Calculated properties

According to r²SCAN+rVV10, Na3LuI6 [C2] has a volume of 36.8 Å³ per atom.
According to r2SCAN, TaCsB2O6 [P-62m, #189] has a volume of 14.5 Å³ per atom. In the lab, TaCsB2O6 (Pmn21) shows a volume of 14.41 Å³/atom (diffraction).
At the HSE06 level, Li2ThF6 (lithium thorium fluoride) [Fm-3m, #225] shows a volume of 10.6 Å³ per atom.
According to r²SCAN+U, Li2MnF5 (lithium manganese fluoride) [C2/m, #12] has a volume of 11.0 Å³ per atom. In experiments on Li2MnF5 (C2/c), the volume is 10.62 Å³/atom (diffraction).